Sr2CaRuO6 [I4/m, tetragonal] was studied in mBEEF, where its volume equals 13.9 Å³/atom. In experiments on unstrained TaS2 (Fmm2), the volume is 35.06 Å³/atom (diffraction). Within LDA, TaS2 [R-3m] (-2.4% uniaxial strain along [1-100]) is found to have a volume of 18.2 Å³/atom. PdAgZn [I4mm, tetragonal] was studied in r2SCAN, where its volume equals 15.2 Å³/atom. Within rev-vdW-DF2, SrSnN2 [I-42d, tetragonal] is found to have a volume of 17.4 Å³/atom.